DFT results

In experiments on Ti (P63/mmc), the volume is 17.66 Å³/atom (diffraction).
Task: estimate the PBEsol result for α-Ti (space group P63/mmc, hexagonal).
Answer: volume 16.7 Å³/atom

Q: What does SevenNet-0 (machine-learned potential) give for Pb2TiSnO6 (space group Pmm2) (-1.2% biaxial strain in the (001) plane) (remark: doubtful: it relaxed to a cell whose proportions differ from the given one's by over 8%)?
A: The energy relative to the unstrained cell is 0.611 meV/atom and the mean in-plane stress, positive in tension is 2.122 GPa.

Q: What does PBE give for GeTi2O6 (space group C222, orthorhombic)?
A: The volume is 19.4 Å³/atom.

In experiments on unstrained Mn2Sn (P63/mmc), the volume is 15.23 Å³/atom (diffraction).
Task: estimate the PBE result for Ni2In-type Mn2Sn (uniaxial strain ε = +1% along [1-100]) (remark: doubtful).
Answer: volume 16.0 Å³/atom

Q: What does PBEsol give for PtPd2NiSi4 (space group P4mm, tetragonal) (remark: doubtful: the k-mesh, or the interpolation on it, may be too coarse)?
A: The density of states within about 0.2 eV of the Fermi level is 0.265 states/eV per atom.

Task: estimate the AM05 result for a two-dimensional crystal of ordered Cd0.75Zn0.25Cl2.
Answer: theoretical band gap 4.30 eV

Task: estimate the rev-vdW-DF2 result for Hf2VTaSi4 (space group Pmmm, orthorhombic).
Answer: density of states within about 0.2 eV of the Fermi level 0.520 states/eV per atom

Task: estimate the PBE result for K2ClF (space group P4/mmm, tetragonal).
Answer: mean electron effective mass 0.51 m_e

Q: What does PBE give for rock-salt HfC (space group Fm-3m)?
A: The density of states within about 0.2 eV of the Fermi level is 0.140 states/eV per atom.

As measured, GaN (hexagonal, P63mc) at ambient pressure has a band gap of 3.44 eV (298 K).
Task: estimate the GW (G₀W₀@PBE) result for alpha-GaN (under an applied pressure of 2.5 GPa).
Answer: theoretical band gap 2.95 eV

Q: What does MACE-MPA-0 (machine-learned potential) give for Sr3W2O9 (space group R-3c)?
A: The volume is 13.8 Å³/atom.

Task: estimate the PBE result for Ni3PdGe4 (space group Pm, monoclinic).
Answer: formation energy -0.28 eV/atom

Q: What does PW91 give for a two-dimensional crystal of PtS2?
A: The electron affinity is 4.69 eV.

Task: estimate the PBEsol result for ordered Ge0.5Si0.5O2 (space group Cmmm, orthorhombic) (uniaxial strain ε = -1.2% along [100]).
Answer: static dielectric constant 12.3

Q: What does r²SCAN give for RuCu2Al6 (space group I4/mmm, tetragonal) (under an applied pressure of 1.5 GPa)?
A: The lattice constant a is 4.045 Å, the lattice constant c is 17.50 Å, the density is 4.524 g/cm³, the mean distance to the nearest neighbour is 2.482 Å, the shortest distance from Al to its first shell of neighbours is 2.462 Å and the longest distance from Al to its first shell of neighbours is 2.520 Å.

Q: What does PBEsol give for ordered PtSi0.25Ge0.75 (space group Pm, monoclinic) (+3% biaxial (001) strain at constant perpendicular cell length)?
A: The theoretical band gap is 0.00 eV.